First-principles data

compound & space group & case & theory & remark & result & experiment \\
\hline
FeSi-type ZrSb & - & - & optB88-vdW & doubtful: it includes the strain energy of another functional's geometry & formation energy -0.61 eV per atom & - \\
CsMg3ZnPAs2 & Pmm2 & -0.5% biaxial strain in the (010) plane & r2SCAN & - & electron effective mass 0.31 electron masses & - \\
Np$_3$Tl & Pm$\bar{3}$m, no. 221 & - & LDA & doubtful & volume 20.5 Å³ per atom & volume = 26.16 Å³/atom (diffraction) \\
VMo7 & P4/mmm & - & PET-OMat-S (machine-learned potential) & without LO-TO splitting & highest zone-center phonon 267 cm⁻¹ & - \\